formula & symmetry & system & method & remark & result & measured \\
\hline
trigonal ZrSeS & P3m1 & - & HSE06 & - & computed E$_{gap}$ 1.35 eV & ZrSeS (P-3m1): band gap 1.46 eV (single crystal, n-type, approximate) \\
cubic Co$_{21}$Ge$_2$B$_6$ & Fm$\bar{3}$m & (110)-oriented surface & r²SCAN & - & E$_{surf}$ 2.47 J m⁻² & - \\
orthorhombic GaPdSc & Pnma & - & r²SCAN & - & cell volume per atom 17.2 Å^3/atom & - \\
orthorhombic BiO(IO$_3$) (bismuth oxyiodate) & Pca2$_1$ & - & r²SCAN+D4 & - & cell volume per atom 14.8 Å^3/atom & volume 14.96 Å³/atom (296 K, diffraction) \\
NaCl-type tin monosulfide & - & - & r²SCAN+rVV10 & - & computed E$_{gap}$ 0.00 eV & SnS (orthorhombic, Pnma): band gap 1.08 eV (single crystal, 300 K, indirect, optical absorption) \\
triclinic V$_5$Mg$_8$O$_{16}$ & P1 & - & r²SCAN & - & shear elastic modulus 90 GPa; elastic modulus (E) 228 GPa & - \\
monoclinic V$_4$TlO$_8$ & Cm & - & r²SCAN+U & - & bulk modulus K 155 GPa & - \\
orthorhombic Sr(N$_3$)$_2$ (strontium azide) & Fddd & - & r²SCAN+rVV10 & - & bulk modulus K 46 GPa & bulk modulus 49.1 GPa \\
cubic perovskite SrFeO3 & Pm-3m & - & r²SCAN & - & shear elastic modulus 105 GPa; elastic modulus (E) 256 GPa & - \\
hexagonal CuPdBa$_2$ & P6$_3$/mmc & - & vdW-DF3-opt2 & - & cell volume per atom 35.5 Å^3/atom & - \\
triclinic V$_2$PdO$_6$ & P$\bar{1}$ & - & r²SCAN+U & - & bulk modulus K 77 GPa & - \\
tetragonal Au$_2$ThSi$_2$ & I4/mmm & - & r²SCAN & - & volumetric mass density 11.83 g/cc; decomposition energy ΔE$_d$ (compound minus competing phases) 2 meV per atom; E$_{coh}$ 5.00 eV atom⁻¹; DOS at the Fermi level 0.30 per eV per atom & - \\
rhombohedral CaSb$_2$Te$_4$ & R$\bar{3}$m & - & r²SCAN & - & computed Kane energy at the minimum direct band gap 0.53 eV & - \\
Hf3ZrO8 & P1 & - & r²SCAN & - & total (electronic + ionic) dielectric constant 18.3 & - \\
hexagonal IrRe & P$\bar{6}$m2 & - & Ziman's formula (on r²SCAN's electron-phonon coupling, with PBEsol's spin-orbit correction) & - & temperature coefficient of the phonon-limited resistivity at 300 K (r2SCAN, with any spin-orbit correction) 0.366 % per K & - \\
tetragonal Cu$_2$BaO$_2$ & I4$_1$/amd & - & an independent-particle absorption spectrum (r²SCAN+rVV10, shifted to HSE06's gap) & - & computed absorption onset relative to the band gap 0.16 eV; birefringence (λ = 589 nm) 0.050; RI at 589 nm 2.39 & - \\
Au3In2Ga & Cmcm & - & r²SCAN & - & volumetric mass density 11.83 g/cc; decomposition energy ΔE$_d$ (compound minus competing phases) 9 meV per atom; E$_{coh}$ 3.23 eV atom⁻¹; DOS at the Fermi level 0.33 per eV per atom & - \\
tetragonal InCa$_4$O$_5$ & I4/m & - & r²SCAN+rVV10 & - & shear elastic modulus 68 GPa; elastic modulus (E) 172 GPa & - \\
tetragonal AlRu$_2$Sc & P4/mmm & (211)-oriented surface & r²SCAN & - & work function Φ 4.04 eV & - \\
trigonal ordered Ga$_{0.5}$Al$_{0.5}$N & P3m1 & - & HSE06 & - & computed minimum direct band gap 4.25 eV & - \\
Lu4Zr3O12 & P-1 & - & an optimally tuned hybrid with spin-orbit coupling & - & computed E$_{gap}$ 6.51 eV & - \\
In3Se2S2 & R-3m & - & r²SCAN & - & volumetric mass density 5.48 g/cc; decomposition energy ΔE$_d$ (compound minus competing phases) 64 meV per atom; E$_{coh}$ 3.25 eV atom⁻¹; DOS at the Fermi level 0.14 per eV per atom & - \\
2H-silicon carbide & - & - & r²SCAN+rVV10 & - & shear elastic modulus 201 GPa; elastic modulus (E) 467 GPa & SiC (phase not stated): shear modulus 183 GPa (ceramic, pressureless sintered, density 3163 kg/m3), Young's modulus 440 GPa (ceramic, fully dense) \\
Zn3Te2Se & Cc & - & r²SCAN & - & highest principal lattice thermal conductivity (LTC) at 300 K from an r2SCAN phonon BTE calculation 10.70 W/(m K) & - \\
monoclinic CuPO$_4$ & C2/c & - & DD-r²SCANH with spin-orbit coupling & - & computed E$_{gap}$ 2.59 eV & - \\
YCoGa2 & Cmcm & wavelength: 633, thickness: 10 & r²SCAN & - & b* 7; CIE 1976 a,b chroma 7; solar absorptance α$_s$ (flat surface) 46 %; daylight transmittance at a film thickness of 10 nm 22 %; hyperbolic bandwidth 0.00 eV; reflectance difference between polarizations at 633 nm 5 points & - \\
AlB2-type tantalum diboride & - & compare: mixture & PBEsol against the same mixture relaxed again & - & formation energy with respect to competing phases (PBEsol) 32 meV per atom & - \\
BiMnO3 & Pnma & - & r²SCAN+rVV10, from the optical spectrum & - & Drude plasma energy ħω_p 2.72 eV & - \\
Ruddlesden–Popper V$_2$Sr$_3$O$_7$ & - & - & r²SCAN+U & the crystal is unstable & energy liberated by reaction with solid H2O 1.72 eV per molecule & - \\
orthorhombic NiY$_2$ & Pnma & (010)-oriented surface, nonmagnetic calculation & r²SCAN & - & work function Φ 3.07 eV & - \\
η2-AlCu & - & - & r²SCAN & - & phonon-limited resistivity at 300 K along the most conductive direction (r2SCAN, with any spin-orbit correction) 4.06 uOhm cm & - \\
LiNbO3-type magnesium metastannate & - & gap: G0W0 & the Bethe-Salpeter equation (on r²SCAN's bands, from G0W0's gap) & - & computed lowest dipole-allowed excitonic transition energy (using the G_0W_0 gap) 4.74 eV & - \\